Compound, Space group, System, Theory, Remark, High-frequency dielectric constant, measured
zincblende boron arsenide, -, -, B3LYP, -, 8.85, -
Ruddlesden-Popper strontium orthotitanate, -, -, HSEsol, -, 4.25, "electronic permittivity = 4.5 (powder, infrared reflectivity fit)"
kyawthuite (BiSbO4), C2/c, -, BLYP, -, 5.54, -
aluminum antimonide (AlSb), F-43m, on the r2SCAN+rVV10 structure, r2SCAN+rVV10 with independent particles and r2SCAN+rVV10's gap, -, 10.5, electronic permittivity = 10.2 (cubic)
ilmenite-type nickel titanate, -, -, LDA, -, 13.2, -
langasite-type CTGS, -, -, B3LYP, -, 3.13, -
monoclinic gallium telluride, -, -, r2SCAN0, -, 6.98, electronic permittivity = 6.2
CdCl2-type nickel iodide, R-3m, on the r2SCAN structure, HSE06, on the structure from r²SCAN, 5.22, -
strontium azide (Sr(N3)2), Fddd, on the r2SCAN+rVV10 structure, r2SCAN, -, 2.89, -
cubic scandium fluoride, -, -, BLYP, -, 2.21, -
2H-tin disulfide, P-3m1, -, revPBE+D3, -, 8.63, "electronic permittivity = 7.6 (in the basal plane, infrared reflectivity)"
CaSnSiO5, C2/c, -, r2SCANh, -, 3.10, -
brucite Mg(OH)2, P-3m1, -, r2SCAN+D3, -, 2.53, "electronic permittivity = 2.5 (brucite, single crystal, along c, square of measured refractive index)"
Y3Ga5O12, Ia-3d, -, PBEsol, -, 4.20, electronic permittivity = 3.72 (garnet)
Gd2CuO4, I4/mmm, -, PBEsol+U, "on the crystal relaxed again in that, with a U of 7 eV on Cu", 6.94, "electronic permittivity = 5.9 (single crystal, in the basal plane, 300 K, infrared reflectance)"
monoclinic lanthanum phosphate, -, on the r2SCAN+rVV10 structure, r2SCAN, -, 3.36, -